Calculated properties

the zinc gallium arsenide ZnGa2As2 (No. 65) (lattice parameters set to MgGa2As2 values) was studied in r2SCAN meta-GGA, where its mean NN distance equals 2.694 Å and its ⟨d⟩ from the Zn site to its 6 NNs equals 2.753 Å.

Within DFT (PBE), the cadmium sulfide CdS (No. 186) (under 1.5 GPa) is found to have a hole eff. mass (directional harmonic avg.) of 0.313 m0. In experiments on CdS (wurtzite, zincblende) at ambient pressure, the hole mass is 0.8 m_e (300 K).

Within DFT-LDA, the chromium oxide CrO3 (No. 40) ((010) plane strained biaxially by -0.8%) (remark: doubtful) is found to have a hole eff. mass (directional harmonic avg.) of 2.418 m0.

the vanadium cobalt nickel silicide VCo2NiSi2 (No. 11) (uniaxially strained by +1% along [001], zero transverse strain) was studied in LAK, where its calculated bandgap energy equals 0.00 eV.

Within PBEsol+D3(BJ), the copper sulfide Cu2S (No. 166) is found to have a mean atomic volume of 17.2 Å³ per atom. In experiments on Cu2S (P43212), the volume is 15.02 Å³/atom (diffraction).

α-quartz GeO2 (P3221) was studied in HSE06 hybrid DFT, where its calculated bandgap energy equals 5.09 eV. Experimentally, it has a band gap of 6.6 eV (hexagonal, quartz type).

beta-Si3N4 (P63/m) (+3% biaxial strain in the (11-20) plane, other dimensions held) was studied in DFT (PBEsol) (remark: doubtful), where its strain energy per atom equals 32.10 meV atom⁻¹.

HfTiO4 (I-4m2) (+1% biaxial strain in the (001) plane) was studied in DFT (PBEsol), where its out-of-plane strain normal to (001) equals -1.309 %.

Within mBJ, the titanium platinum nickel germanide Ti4Pt3NiGe4 (No. 160) ((0001) plane strained biaxially by +3%, remaining dimensions unchanged) is found to have a calculated bandgap energy of 0.77 eV.

Within DFT (PBEsol), TiGe3O8 (Cmmm) is found to have a mass density of 5.625 g/cc, a mean NN distance of 1.897 Å, a cell length a of 6.306 Å, a lattice parameter b of 6.336 Å, a cell length c of 5.819 Å and a ⟨d⟩ from the Ge site to its 6 NNs of 1.903 Å.

Within r2SCAN meta-GGA, wolframite-type ScTaO4 (P2/c) (+1.5% uniaxial strain along [001]) is found to have a strain energy per atom of 1.783 meV atom⁻¹ and a uniaxial stress (+ tensile, − compressive) of 3.485 GPa.

Within PET-OMat-S+D3(BJ) (machine-learned potential), ordered Mg0.5Zn0.5O (No. 8) ((001) plane strained biaxially by +3%, remaining dimensions unchanged) is found to have a strain energy per atom of 17.92 meV atom⁻¹ and an average in-plane stress (σ_xx + σ_yy)/2 (tensile > 0) of 7.524 GPa.